| Compound | Symmetry | System | experiment | Theory | Result |
|---|---|---|---|---|---|
| Ba2Ag3In | Cm | - | - | r2SCAN+D3(BJ) | volume 28.4 Å³/atom |
| MgRuNiAl | F-43m | - | - | HSE06 | volume 13.1 Å³/atom |
| Sc2SbBi | P63/mmc | at 4 GPa | - | r2SCAN+SOC | volume 25.1 Å³/atom |
| Ga2SSe2 | I41md | - | - | HISS | calculated band gap 3.25 eV |
| PbSn4Te5 | C2/m | - | - | PBEsol | bulk modulus 46 GPa |
| CrCu3 | Pm-3m | - | - | optB86b-vdW | magnetic moment 0.00 μB/atom |
| Ga5AlP4Sb2 | Pmm2 | - | - | PET-OMat-S (machine-learned potential) | volume 23.6 Å³/atom |
| ZrPtGe | F-43m | (001) in-plane biaxial strain of -1.5% | unstrained ZrPtGe (Pnma): volume 16.91 Å³/atom (295 K, diffraction) | PBEsol | volume 18.9 Å³/atom |